Calculated properties

r2SCAN predicts that CaFe2O2S2 [P21/c] has a largest atomic moment of 3.29 μB, a magnetisation of 0.00 T and a lead of parallel spins over the best other order of -453.5 meV per magnetic atom. r2SCAN gives Y6Co2Sn [Immm] a largest atomic moment of 1.11 μB, a magnetisation of 0.01 T, a size of the spin polarisation at Fermi level of 12 % and a lead of parallel spins over the best other order of 3 meV per magnetic atom. PBE predicts that lepidocrocite-type VO(OH) [Cmc21] has a largest atomic moment of 1.17 μB, a magnetisation of 0.00 T and a lead of parallel spins over the best other order of -104 meV per magnetic atom. r2SCAN gives Ba2AgNiO4 [Cmmm] a largest atomic moment of 0.78 μB and a magnetisation of 0.00 T. r2SCAN+U gives Mn4SiO6 [I-4] a largest atomic moment of 4.06 μB, a magnetisation of 0.00 T and a lead of parallel spins over the best other order of -101 meV per magnetic atom. r2SCAN predicts that YFe3Co2 [P6/mmm] has a largest atomic moment of 2.84 μB, a magnetisation of 1.45 T, a size of the spin polarisation at Fermi level of 54 % and a lead of parallel spins over the best other order of 167 meV per magnetic atom. r2SCAN predicts that Sr2Bi2Ni3O12 [P312] has a largest atomic moment of 1.62 μB, a magnetisation of 0.00 T and a lead of parallel spins over the best other order of -2 meV per magnetic atom. As measured, CoMo2S4 (Cc) has an ordered moment of 2.14 μB (for Co, at a low temperature, by neutron diffraction, on a powder). r2SCAN predicts that CoMo2S4 [C2/m] has a largest atomic moment of 1.89 μB, a magnetisation of 0.00 T, a size of the spin polarisation at Fermi level of 0.0 % and a lead of parallel spins over the best other order of -9 meV per magnetic atom. r2SCAN predicts that LiCu(BF4)F2 [Ama2] (remark: the magnetic order is undecided) has a largest atomic moment of 0.75 μB, a magnetisation of 0.09 T and a lead of parallel spins over the best other order of 0.0 meV per magnetic atom. r2SCAN gives Tl2CrTiCl6 [P1] a largest atomic moment of 3.57 μB and a magnetisation of 0.27 T. r2SCAN predicts that MnVO3 [Cc] has a largest atomic moment of 3.35 μB, a magnetisation of 0.00 T and a lead of parallel spins over the best other order of -14.2 meV per magnetic atom. r2SCAN predicts that Li3Co4MnO8 [P-1] (remark: the magnetic order is undecided) has a largest atomic moment of 2.54 μB, a magnetisation of 0.50 T and a lead of parallel spins over the best other order of -73 meV per magnetic atom. r2SCAN+rVV10 gives CrRhO3 [R3c] a largest atomic moment of 2.38 μB, a magnetisation of 0.70 T and a lead of parallel spins over the best other order of 5.1 meV per magnetic atom. r2SCAN gives CaU2N4 [P4/mmm] a largest atomic moment of 0.85 μB, a magnetisation of 0.00 T and a lead of parallel spins over the best other order of -111 meV per magnetic atom. r2SCAN+U gives MgMnFeF6 [C2/m] a largest atomic moment of 4.26 μB, a magnetisation of 0.54 T and a lead of parallel spins over the best other order of -11 meV per magnetic atom. r2SCAN+U gives CoMnFeO4 [Imma] a largest atomic moment of 3.96 μB, a magnetisation of 0.31 T and a lead of parallel spins over the best other order of -80.5 meV per magnetic atom. r2SCAN+U gives MnAu2O4 [I41/a] a largest atomic moment of 4.30 μB, a magnetisation of 0.00 T and a lead of parallel spins over the best other order of -8 meV per magnetic atom. r2SCAN gives LiMnH3 [R3c] a largest atomic moment of 3.48 μB, a magnetisation of 0.00 T and a lead of parallel spins over the best other order of -92 meV per magnetic atom. Experiment gives VMoO5 (P4/n) an ordered moment of 0.41 μB (for V, 2 K, neutron powder diffraction). r2SCAN+U predicts that VMoO5 [P4/n] has a largest atomic moment of 0.69 μB and a lead of parallel spins over the best other order of -7 meV per magnetic atom. r2SCAN predicts that Ra2TaMoO6 [Fm-3m] has a largest atomic moment of 1.58 μB, a magnetisation of 0.00 T and a lead of parallel spins over the best other order of -104 meV per magnetic atom. r2SCAN+rVV10 gives Li2EuSe2 [P-3m1] a largest atomic moment of 6.86 μB, a magnetisation of 0.74 T and a lead of parallel spins over the best other order of 0.0 meV per magnetic atom. r2SCAN predicts that Hf9Re4Fe [P63/mmc] (remark: the magnetic order is undecided) has a largest atomic moment of 0.31 μB, a magnetisation of 0.00 T, a size of the spin polarisation at Fermi level of 0.0 % and a lead of parallel spins over the best other order of 0.0 meV per magnetic atom. r2SCAN+U gives LaFe2Si2O8 [P1] a largest atomic moment of 3.88 μB, a magnetisation of 0.00 T and a lead of parallel spins over the best other order of -28 meV per magnetic atom. r2SCAN+rVV10 predicts that CrAsTe3 [P3m1] has a largest atomic moment of 3.19 μB, a magnetisation of 0.00 T and a lead of parallel spins over the best other order of -1 meV per magnetic atom.